Hf2ZrCN2 (space group P-3m1) | r²SCAN | formation enthalpy -1.76 eV/atom
PbGeO2 (space group P4/nmm) | LDA | softest optical mode frequency at q = 0 (negative if unstable) -79.31 cm⁻¹
wurtzite GaAs (space group P63mc) | r²SCAN | calculated min. direct gap 0.978 eV; vs experimental value: GaAs (F-43m): band gap = 1.42 eV (298 K, direct)
zinc silicon nitride (ZnSiN2) (space group R-3m), ε_biax = -3% in the (0001) plane, all other strains zero | rSCAN | calculated band gap Eg 3.17 eV
WMoN2 (space group Pmm2), +1.5% shear strain between [001] and [100] | PBEsol | electronic density of states near the Fermi level (within about 0.2 eV) 0.513 states/eV per atom | elastic strain energy 1.642 meV per atom | tangential stress 3.498 GPa
MoP (space group F-43m) | PBE | formation enthalpy 0.22 eV/atom
smithsonite (zinc carbonate) (space group R-3c), (0001)-plane biaxial strain: +1.5% | WC | hole effective mass (harmonic mean over directions) 1.686 m₀ | elastic strain energy 3.728 meV per atom | average of the two in-plane principal stresses (tension taken as positive) 4.242 GPa
BaGe (space group Cmcm) | PBEsol | electronic density of states near the Fermi level (within about 0.2 eV) 0.340 states/eV per atom | mean Fermi velocity ⟨vF⟩ 3.342 10⁵ m/s
orthorhombic perovskite potassium niobium oxide, (100)-plane biaxial strain: +2% | PET-OMat-S (machine-learned potential) | elastic strain energy 3.548 meV per atom | average of the two in-plane principal stresses (tension taken as positive) 1.829 GPa
BP2N (space group Pmm2) | PBE (remark: without LO-TO splitting) | highest optical phonon frequency at Γ 708 cm⁻¹
SrAu5 (space group P6/mmm) | AM05 | calculated band gap Eg 0.00 eV
ordered W0.5Mo0.5Se2 (space group P-6m2) | PBE0 | calculated band gap Eg 1.94 eV; vs experimental value: W0.5Mo0.5Se2 (monolayer, P63/mmc): optical gap = 1.57 eV (monolayer, 300 K, photoluminescence)
barium zirconium lead oxide Ba2ZrPbO6 (space group Fm-3m), (111)-plane biaxial strain: +2% | PBEsol | elastic strain energy 8.914 meV per atom | average of the two in-plane principal stresses (tension taken as positive) 4.881 GPa
ordered W0.5Mo0.5O3 (space group P21), +2.25% axial strain in the [100] direction | r²SCAN | volume per atom 13.9 A^3/atom
niobium chromium nitride NbCrN (space group P4/nmm), (001)-plane biaxial strain: -0.5% | PET-MAD-S 1.6 (machine-learned potential) | softest optical mode frequency at q = 0 (negative if unstable) 140.0 cm⁻¹
RhCo (space group R-3m) | MS2 | electronic density of states near the Fermi level (within about 0.2 eV) 1.285 states/eV per atom | mean Fermi velocity ⟨vF⟩ 3.668 10⁵ m/s | spin polarisation in the vicinity of the Fermi level -43.51 % | max. atomic spin moment ms 2.063 μ_B
Na4TeO5 (space group P-1) | HSE06@PBE | calculated band gap Eg 3.60 eV
tin cadmium oxide SnCdO2 (space group P4mm) | rVV10 | theoretical density 6.079 g/cm3 | mean nearest-neighbor separation 2.254 Å | a 4.041 Å | Cd-site bond length averaged over the 4 nearest neighbours 2.255 Å
iridium monosilicide (IrSi) (space group Pm-3m), at p = 1.5 GPa | r²SCAN (remark: without LO-TO splitting) | highest optical phonon frequency at Γ 188 cm⁻¹
2H-indium(III) arsenide | HSE06 | calculated band gap Eg 0.42 eV; vs experimental value: InAs (wurtzite, P63mc): band gap = 0.44 eV (nanostructure, 300 K, polarized photocurrent spectroscopy)
lithium manganese vanadium oxide Li2MnV3O8 (space group R3m) | MACE-MPA-0 (machine-learned potential) | volume per atom 11.1 A^3/atom
platinum selenide PtSe (space group P42/mmc) | r²SCAN | formation enthalpy -0.38 eV/atom
MgO (space group P63mc) | PBE | volume per atom 12.2 A^3/atom; vs experimental value: MgO (Fm-3m): volume = 9.34 Å³/atom (diffraction)
K6NCl3 (space group Fm-3m) | PBEsol+D3 | formation enthalpy -1.14 eV/atom